Simulation summary

With HSE, we obtain for GaGeO3 [#9] a calculated minimum vertical gap between the valence and conduction bands of 2.99 eV.
Calculations on a (010)-oriented Cd2O4Sn surface [#55] with r²SCAN yield a valence band maximum below the vacuum level of 6.01 eV.
Calculations on the (11-21) surface of Hf3Zr [P63/mmc] with r²SCAN yield a work function of 3.62 eV.
With r²SCAN+rVV10, we obtain for CaP2Zn2 [#164] a compression modulus of 77 GPa.
Calculations on O4Sc2Zn spinel with r²SCAN yield an average volume per atom of 11.9 Å³ per atom.
Calculations on AgCu2S4Sb [#121] with r²SCANh yield a net spin moment of 0.00 μB per atom.
With Boltzmann equation in r²SCAN, we obtain for Th2S3-type O3Ti2 a r2SCAN BTE coherent share of κ_lat at 300 K of 2.13 %, a κ_ph anisotropy ratio (max/min, 300 K, r2SCAN-BTE) of 1.85, a lowest principal lattice thermal conductivity at 300 K from the phonon Boltzmann equation with r2SCAN force constants of 14.12 W/m·K, an average frequency-normalised phonon linewidth at 300 K (Boltzmann transport, r2SCAN) of 0.63 % and an isotropic average of the lattice thermal conductivity at 300 K at the r2SCAN level of 18.7 W/m·K. Experimentally, O3Ti2 (corundum type, R-3c) has a thermal conductivity of 4.4 W/(m K) (298 K, lattice part).
Calculations on orthorhombic NdNiO3 with r²SCAN yield an ω_p,mid/ω_p,max (principal values) of 0.99, a solar absorptance α_s (flat surface) of 70 %, a light transmittance τ_v of a layer of thickness 200 nm under daylight illumination of 0.00 %, a LSPR quality factor −ε′/ε″ (λ = 555 nm) of 0.00, a reflectivity at 555 nm of 26 % and a polarization-dependent reflectance difference (555 nm) of 1 points.
Calculations on Sr4As2O [I4/mmm] with r²SCAN+rVV10 yield a compression modulus of 53 GPa.
With r²SCAN, we obtain for AlLiSe2 [#33] an average volume per atom of 23.3 Å³ per atom.
With r²SCAN+rVV10, we obtain for a (211)-oriented Bi2Pr4Sn surface [#122] a surface energy γ of 1.03 J/m2.
Calculations on Cd2HgS3 [#36] with r²SCAN+rVV10 yield a rigidity modulus of 15 GPa and an E of 41 GPa.
With r²SCAN, at 300 K with vibrations, we obtain for Sc3Ni4Ge2Si2 [Immm] a phonon-corrected volume V at 300 K from the r2SCAN meta-GGA of 14.76 Å³ per atom.
With r²SCAN, we obtain for Al4Ba3Zn [#59] an ω_p,mid/ω_p,max (principal values) of 0.45, a solar absorptance α_s (flat surface) of 49 %, a light transmittance τ_v of a layer of thickness 10 nm under daylight illumination of 25 %, a LSPR quality factor −ε′/ε″ (λ = 800 nm) of 0.00, a reflectivity at 800 nm of 52 % and a polarization-dependent reflectance difference (800 nm) of 5 points.
Calculations on Ta4Nb4Ru [R3] with r²SCAN+rVV10 yield an average volume per atom of 17.3 Å³ per atom.
Calculations on Te5Zr [#63] with r²SCAN yield a transport spin polarisation P_t (negative for minority spin) of 0.00 %, a minimum plasma energy ħω_p over all directions of 0.15 eV, a largest principal plasma frequency of 0.94 eV, an electron mean free path–resistivity product λρ_0 of 459.8 10⁻¹⁶ Ω m², a resistivity × electron MFP, best axis of 291.4 10⁻¹⁶ Ω m² and a square root of the Fermi-surface average of v_F² of 4.33 10⁵ m/s.
With strained cells' levels (r²SCAN, without spin-orbit coupling), we obtain for Ni3O8Zn2 [#12] a deformation potential E_def of the valence band of 1.9 eV.
Calculations on MgSb2O6 [P-31m] with HSE yield an average volume per atom of 11.7 Å³ per atom. When MgSb2O6 (P42/mnm) is measured, the volume is 10.97 Å³/atom (diffraction).
Calculations on BrCrHoO4 [#2] (temperature: 300) with r²SCAN+U yield a r²SCAN+U Boltzmann transport lattice thermal conductivity κ_lat along [001] at 300 K of 2.21 W/m·K.
With r²SCAN, we obtain for Cu2InAlO4 [P-3m1] an average volume per atom of 11.7 Å³ per atom.
With a learned potential, harmonic, on a structure that the potential relaxed and DFT didn't, we obtain for Dy2O5V [#62] a lowest zone-center optical phonon frequency (MLIP, imaginary shown as negative) of 73 cm-1, a highest Γ-point phonon frequency without LO-TO splitting (machine-learning potential) of 893 cm-1, a lowest cell-doubling zone-boundary phonon frequency (MLIP, imaginary modes shown as negative) of 44 cm-1, a wavenumber of the largest imaginary mode from a machine-learned force field (written as negative, 0 if absent) of 0 cm-1, a maximum phonon frequency (machine-learning potential) of 896 cm-1 and a mean phonon frequency ⟨ω⟩ (MLIP) of 349 cm-1.
Calculations on S5Sb3Tl [#14] with a photodiode's simulation (drift-diffusion, with HSE06's gap and AMSET on r²SCAN's bands) yield a photodiode f_3dB of 0.43 GHz, a bandwidth-efficiency product (BEP) of 0.43 GHz, a photocurrent density at saturation of 78.7 A/cm² and a QE at 355 nm of 100 %.
With HSE, we obtain for BiClF2 [P21/m] a calculated E_gap of 4.77 eV.
With r²SCAN+rVV10, we obtain for HfIn [#123] a formation energy per atom of -0.28 eV/atom.
With r²SCAN, we obtain for the (113) surface of Pd8In2Sb [P4/mmm] a work function of 4.72 eV.
Calculations on Ba2CdSe3 [#62] with HSE yield a calculated E_gap of 2.59 eV.
Calculations on Ba3O6Sc2 [#139] with phonons at Γ and the response to a field (r²SCAN) yield an ε_s (AMSET input) of 18.5 and an effective polar-optical-phonon (POP) energy of 52 meV.
With r²SCAN, we obtain for Cd2Si2AsP3 [C2] a λ (r2SCAN, 0.1 holes/atom) of 0.51, an Allen–Dynes log-average phonon frequency (0.1 holes/atom, r2SCAN) of 16.7 meV, a r2SCAN-based critical temperature for superconductivity in anisotropic theory under p-type doping of 0.1 holes per atom of 2.3 K and a r2SCAN-calculated critical temperature for superconductivity at a hole doping level of 0.1 per atom of 2.0 K.
With Meep, on r²SCAN, we obtain for Ni2Ga2Si [P-3m1] a dense-line contrast of the mask of 92.9 % and a mask-induced best-focus difference between two pitches of 8.3 nm.
With r²SCAN, we obtain for RhZr [#63] a compression modulus of 173 GPa.
With GGA-PBEsol, we obtain for Ag3Au2Sn [#70] a rigidity modulus of 25 GPa and an E of 71 GPa.
With r²SCAN, we obtain for a (110)-oriented HfO4Sn surface [#65] a surface energy γ of 1.45 J/m2.